Compound	Space group	Case	Functional	Remark	Result	measured
(11-20) AlNb4C2P surface	P-6m2	6.4 Å slab	r2SCAN	-	theoretical band-gap energy 0.00 eV	-
In2CoTe4	C2	-	HSE06	doubtful	theoretical band-gap energy 0.95 eV	-
Ru2MnAs	P4/mmm	neutral As antisite on the Mn site, 32-atom host supercell	r2SCAN	-	average displacement of first-nearest-neighbor atoms away from the defect site -0.035 Å; max. displacement of host atoms 0.090 Å	-
(100) MgCaSb surface	I4/mmm	6.6 Å slab	LDA	-	density of electronic states g(E) within roughly 0.2 eV on either side of the Fermi level 0.450 states/eV per atom	-
Ga2Pd3Mn	P4/mmm	neutral Ga antisite on the Mn site, relative to the pure elements, supercell of 24 atoms	PET-OMat-S (machine-learned potential)	doubtful: it relaxed to a cell whose proportions differ from the given one's by over 8%	E_f -0.66 eV	-
Sr5Pd2Ag	Fmmm	neutral Sr interstitial, 32-atom cell	PBEsol	doubtful: it relaxed to a cell whose proportions differ from the given one's by over 8%	density of electronic states g(E) within roughly 0.4 eV on either side of the Fermi level 0.638 states/eV per atom	-
(100) Pt3Nb surface	Pmmn	9.1 Å slab	MS-B86bl	doubtful: it includes the strain energy of another functional's geometry	surface energy 1.98 J/m²	-
Bi2Se2Te	R3m	-	evGW0@PBEsol	-	theoretical Eg (direct) 0.659 eV	Bi2Se2Te (alloy, R-3m): band gap 0.25 eV (ARPES at 10-80 K)
K3ZrNb2O9	P-3m1	neutral N interstitial, 30-atom cell, from the pure elements	r2SCAN	-	E_f 1.43 eV	-
MgPt5Ag2	I4/mmm	(100) surface, 7.9 Å film	HSE06	-	density of electronic states g(E) within roughly 0.2 eV on either side of the Fermi level 0.443 states/eV per atom	-
(110) Rh5Ti4Mg surface	P4/mmm	8.8 Å slab	r2SCAN	-	surface energy 1.68 J/m²	-
GaMn4Ge3	R3	neutral vacancy on the Mn sublattice (next to 2 Ga, 5 Ge and 6 Mn), 32-atom host supercell	LDA	-	density of electronic states g(E) within roughly 0.4 eV on either side of the Fermi level 0.718 states/eV per atom; spin polarization P close to the Fermi level -13.01 %	-
ScRbCs2F6	-	thin film exposing the (110) face, ≈13-Å-thick layer with the outermost F substituted by Cl, indices in the ordered crystal's lattice basis	HSE06	-	theoretical Eg (direct) 4.651 eV	-
ErCu2In	Fm-3m	-	HSE06	-	magnetic moment per atom 0.76 μB/atom	-
L12 Ni3Ge	-	Sc substitutional on Ni, 1-in-24 replacement	r2SCAN+rVV10	doubtful: it includes the strain energy of another functional's geometry	substitutional energy -0.07 eV	-
Ruddlesden–Popper Ti2Sr3O7	-	K substitutional on Sr (12-fold site), 1-in-6 replacement	r2SCAN	-	a-axis length 3.919 Å; lattice parameter c 20.36 Å; avg. dopant–NN distance (12 neighbors) 2.797 Å; lattice volume change on a per-atom basis 0.437 %	-
AlMgZnSbO6	R3	-	DD-r2SCANH	-	theoretical band-gap energy 5.47 eV	-
Sn3Te	P4/mmm	S substitutional on Te, 1-in-8 replacement	r2SCAN+D3(BJ)	-	substitutional energy -0.41 eV	-
hexagonal InGdO3	-	Ag substitutional on In, 1-in-6 replacement	PBEsol	-	substitutional energy 4.20 eV	-
Ga2In4Se5S	P3m1	neutral vacancy on the In sublattice (site 2 of 4), 36-atom host supercell	r2SCAN+D3(BJ)	-	net μ_spin per cell 1 μ_B; largest local spin magnetic moment μ_spin 0.205 μ_B	-
Zn4PdPt3Ba2	P-4m2	-	r2SCAN+D3(BJ)-ATM	-	density of electronic states g(E) within roughly 0.4 eV on either side of the Fermi level 0.317 states/eV per atom	-
Ga3Sc2YN6	C2/m	neutral vacancy on the N sublattice (site 1 of 2), relative to the pure elements, supercell of 36 atoms	r2SCAN	-	E_f 3.71 eV	-
(010) Al2O3 surface	P2_1/c	12.0 Å slab	rSCAN	-	electron affinity χ 3.70 eV	Al2O3 (phase not stated): electron affinity 1.92 eV
(110) CoRhHfSc surface	F-43m	8.9 Å slab	r2SCAN	-	mean distance to the closest neighbouring atom 2.671 Å; separation of the film's two opposite outermost atomic planes 7.037 Å; shortest interatomic distance d_min 2.606 Å	-
Ra2TlTaO6	Fm-3m	(110) surface, 12.0 Å film	HSE06	-	mean distance to the closest neighbouring atom 2.174 Å; separation of the film's two opposite outermost atomic planes 11.46 Å; shortest interatomic distance d_min 1.824 Å	-
Hf2FeLiO6	R3	-	HSE06	-	density 7.524 g/cm3; mean distance to the closest neighbouring atom 2.021 Å; a-axis length 5.314 Å; average nearest-neighbor distance around Hf (CN = 3) 2.025 Å	-
MoWP2Sb2	Cm	Te substitutional on Sb (next to 1 Mo, 1 P and 2 W), dopant: Te, 25%	PBEsol	-	density of electronic states g(E) within roughly 0.4 eV on either side of the Fermi level 0.377 states/eV per atom	-
Sn4AuPt	P4/mmm	-	PET-MAD-S 1.6 (machine-learned potential)	-	cell volume per atom 24.1 Å³ per atom	-
AgBS2	-	(001) film, about 9 Å thick (on the ordered crystal's own axes), with Se for the outermost S	TASK	-	theoretical band-gap energy 2.61 eV	-
TlNaRb2F6	Fm-3m	Pb substitutional on Tl, 1-in-4 replacement	HSE06	doubtful	theoretical largest Eg near the Fermi energy 2.908 eV	-
IrPdTe3	Cmc2_1	-	r2SCAN	-	cell volume per atom 23.5 Å³ per atom	-
LaCaS2	-	thin film exposing the (110) face, slab thickness ca. 12 Å, Miller indices {100} in the underlying cubic lattice, Sr substitution at the outermost Ca positions	r2SCAN	-	density of electronic states g(E) within roughly 0.2 eV on either side of the Fermi level 0.356 states/eV per atom	-